Formula, Space group, Functional, Remark, Atomic volume [Å3/atom], measured
Sc₄CoNi₃, "P4/mmm, #123", PET-OMat-S (machine-learned potential), -, 15.7, -
CaSnN₂, "R3̄m, #166", MS0, -, 13.2, -
LaY₂Sc₃O₉, "Cm, #8", DFT (r2SCAN), -, 12.9, -
Mg5CdLa8Ge2, I4/mmm, DFT-PBEsol, -, 28.4, -
Hf₂SnGeO₈, "I4̄m2, #119", MACE-MPA-0+D3(BJ) (machine-learned potential), -, 12.5, -
VMo₂, "C2/m, #12", DFT (r2SCAN), -, 14.8, -
MnCrCo₂Ge₂, "C2/m, #12", PET-OMat-S (machine-learned potential), -, 12.3, -
Ti₆MoFe, "Fmmm, #69", PET-OMat-S (machine-learned potential), -, 15.9, -
Au₂Al, "Cmc2₁, #36", DFT-PBEsol, -, 16.9, -
GaSe, "Amm2, #38", r2SCAN+D3(BJ), -, 24.5, GaSe (P63/mmc): volume 24.24 Å³/atom (diffraction)
CuSbSF₂, "Cmcm, #63", vdW-DF-cx, doubtful: it relaxed to a cell whose proportions differ from the given one's by over 8%, 16.6, -
ordered Zr₀.₅Ti₀.₅O₂, "Cm, #8", DFT (r2SCAN), -, 13.4, -
MoW2Pt12, I4/m, DFT (r2SCAN), -, 15.3, -
TaTe₄, "P4/mcc, #124", DFT (r2SCAN), -, 30.3, TaTe4 (P4cc): volume 28.89 Å³/atom (diffraction)
AlGaBi2O8, Immm, DFT (r2SCAN), -, 11.5, -
YNiGa2, Cmcm, vdW-DF3-opt2, -, 16.9, volume 17.18 Å³/atom (diffraction)
ordered SnAs₀.₈P₀.₂, "I4/mmm, #139", DFT-PBEsol, -, 22.9, -
Sc₂CoRh₃Sn₂, "Fmmm, #69", MACE-MPA-0 (machine-learned potential), -, 16.4, -
ZrTi3Ge2, Fmm2, DFT-PBEsol, -, 16.7, -
Ta6CrGa, Pm-3, DFT-PBEsol, -, 16.6, -
ScVO₃, "R3c, #161", DFT-PBEsol, -, 10.6, -
ordered Ba₀.₅Sr₀.₂₅Ca₀.₂₅, "R3m, #160", DFT-PBEsol, -, 51.6, -
Cu2Ag4Au2Al, Cm, hybrid DFT (HSE06), -, 16.1, -
Ba₂MgBi₂, "Ibam, #72", PET-MAD-S 1.6 (machine-learned potential), -, 40.2, -
RbKC₂O₂, "Cmcm, #63", SevenNet-0 (machine-learned potential), -, 21.6, -
ordered Mg₀.₇₅Zn₀.₂₅Au, "P4/mmm, #123", PET-OMAD-S (machine-learned potential), -, 16.7, -
Sr3In2Sn2, Immm, DFT (r2SCAN), -, 34.2, -
Ag₅Cu₂, "C2/m, #12", DFT (r2SCAN), -, 15.8, -
Ta₄VSi, "Amm2, #38", DFT-PBEsol, -, 16.2, -
Zr3C, R-3m, PET-MAD-S 1.6 (machine-learned potential), -, 19.1, -
Sr₃SiO, "Imma, #74", B1WC, -, 24.9, Sr3SiO (Pnma): volume 25.54 Å³/atom (diffraction)
Rb₂SrSn₂Se₄, "C2/m, #12", hybrid DFT (HSE06), -, 33.8, -